DFT results

[r²SCAN+rVV10] W2S3Te in Pmc21: computed band-gap energy = 1.01 eV
[DFT-HSE06] BaSrTi2O6 (barium strontium titanium oxide) in P4/mmm: computed band-gap energy = 3.19 eV [experiment: Ba0.5Sr0.5TiO3 (alloy, Pm-3m): optical gap 3.05 eV (film, spin-coated at 5500 rpm on Si, annealed at 850 C, Tauc plot from reflectance)]
[DFT-PBE] Cs6InAs3 (cesium indium arsenide) in P21/m, (010) facet, 12.9 Å thin film: computed band-gap energy = 0.23 eV
[DFT (LDA)] Pb5Se3Te2 in C2/m, (100) facet, 6.4 Å thin film: computed band-gap energy = 0.77 eV
[DFT-r2SCAN] AlB2-type HfB2, (11-20) facet, 9.4 Å thin film: computed band-gap energy = 0.00 eV [experiment: bulk HfB2 (P6/mmm): band gap 0 eV (a metal, no gap)]
[DFT-PBEsol] Co6MgSi5Ge in P-6m2: computed band-gap energy = 0.00 eV
[DFT-PBEsol] LaCoO3 (lanthanum cobalt oxide) in R-3c, (11-20) facet, 8.1 Å thin film: computed band-gap energy = 0.00 eV [experiment: bulk LaCoO3 (perovskite, R-3c): band gap 0.5 eV (low-spin state, t2g to eg gap)]
[DFT-PBEsol] In4P2AsSb in P1: computed band-gap energy = 0.00 eV
[PBE0@PBE] InAlO3 (indium aluminum oxide) in Cm: computed band-gap energy = 4.33 eV
[DFT-PBEsol] CdMnTe2 (cadmium manganese telluride) in P3m1, (11-20) facet, 6.8 Å thin film (remark: not the ground state): computed band-gap energy = 0.35 eV [experiment: bulk CdMnTe2 (alloy, F-43m): band gap 2.1 eV (293 K, optical absorption edge)]
[HSEsol] KHgAs (potassium mercury arsenide) in P63/mmc, (11-20) facet, 9.0 Å thin film: computed band-gap energy = 1.41 eV [experiment: bulk KHgAs (P63/mmc): band gap 0.14 eV (single crystal, thermal activation fit of resistivity)]
[PBE0] chalcopyrite ZnSiP2: computed band-gap energy = 2.62 eV [experiment: band gap 2.17 eV (chalcopyrite)]
[r²SCAN+rVV10] Mn2P2As3BrCl2 in Cm: computed band-gap energy = 0.00 eV
[DFT (LDA)] intermetallic MnFePt in P3m1, (11-20) facet, 3.9 Å thin film (remark: doubtful): computed band-gap energy = 0.00 eV
[MS2] Mg6SiGe2 in Immm: computed band-gap energy = 0.33 eV
[r²SCAN+D4] beta-cristobalite SiO2 in I-42d: computed band-gap energy = 6.52 eV [experiment: SiO2 (α-quartz, P3121): band gap 8.9 eV]
[revPBE] Cs2SnCl6 (cesium tin chloride) in Fm-3m, (111) facet, 11.5 Å thin film: computed band-gap energy = 2.84 eV [experiment: bulk Cs2SnCl6 (Fm-3m): optical gap 4.89 eV (powder, diffuse reflectance)]
[HSEsol] SnCsIBr2 in P4/mmm: computed band-gap energy = 0.81 eV [experiment: SnCsIBr2 (alloy, Pm-3m): band gap 1.65 eV (optical absorption onset)]
[HSE06@PBE] zircon-type LuPO4 in I41/amd, (110) surface, 7.2 Å film: computed band-gap energy = 6.33 eV [experiment: bulk LuPO4 (I41/amd): band gap 8.27 eV (approximate value)]
[HSE06@PBE] SiCO4 in C2221: computed band-gap energy = 8.58 eV
[DFT-r2SCAN] SrCaTi2O6 (strontium calcium titanium oxide) in I-42m: computed band-gap energy = 2.59 eV
[DFT-PBEsol] Ta2O5 (tantalum oxide) in Pmmn, (010) facet, 19.5 Å thin film: computed band-gap energy = 0.93 eV [experiment: bulk Ta2O5 (phase not stated): band gap 4.0 eV]
[DFT-r2SCAN] Sn3STe2 in P-3m1, (10-10) facet, 7.5 Å thin film: computed band-gap energy = 0.67 eV
[DFT-PBE] LiI (lithium iodide), (001) slab, thickness t ≈ 15 Å: computed band-gap energy = 4.30 eV
[DFT-PBEsol] HfZrZn, (110) film, about 9 Å thick, with Ag for the outermost Zn: computed band-gap energy = 0.00 eV
[HSE06@PBE] wurtzite GaSb in P63mc, (11-20) surface, 8.6 Å film: computed band-gap energy = 1.38 eV [experiment: GaSb (P63mc): band gap 0.84 eV (nanostructure, monochromated valence EELS onset)]
[HSE06@PBE] t-HfO2, (100) facet, 9.0 Å thin film: computed band-gap energy = 4.76 eV [experiment: bulk HfO2 (amorphous): band gap 5.7 eV (electron energy loss spectroscopy)]
[HSE06@PBE] ZrHfBa2SO5 in Imma: computed band-gap energy = 3.92 eV
[DFT-HSE06] HfZrS4 (hafnium zirconium sulfide) in P2/m: computed band-gap energy = 1.48 eV
[DFT-HSE06] pyrite-type OsS2, (001) facet, 11.3 Å thin film: computed band-gap energy = 1.16 eV [experiment: bulk OsS2 (pyrite, Pa-3): optical gap 2.0 eV (polycrystal)]
[HSE06@PBE] hexagonal La2O3, (0001) facet, 6.0 Å thin film: computed band-gap energy = 5.41 eV [experiment: bulk La2O3 (P-3m1): band gap 6.0 eV (approximate)]
[GLLB-SC] Al3GaP4 (aluminum gallium phosphide) in Cm, (010) facet, 5.8 Å thin film: computed band-gap energy = 2.48 eV